Simulation summary

full-Heusler MnCo₂Sb was studied in GGA-PBEsol, where its volume equals 13 Å³ per atom.
triclinic C₁₄H₁₀Cl₄FeO₂S₇ [P1̄] was studied in MACE-MPA-0+D3(BJ) (machine-learned potential), where its volume equals 15 Å³ per atom. In the lab, it shows a volume of 14.71 Å³/atom (296 K, diffraction).
trigonal La₃YLu₂O₉ [P3m1] ([0001] axis strained uniaxially by +0.5%) was studied in MACE-MPA-0 (machine-learned potential), where its volume equals 15 Å³ per atom.
hexagonal MnOs₆Ga [P6̄m2] was studied in HSE, where its volume equals 13 Å³ per atom.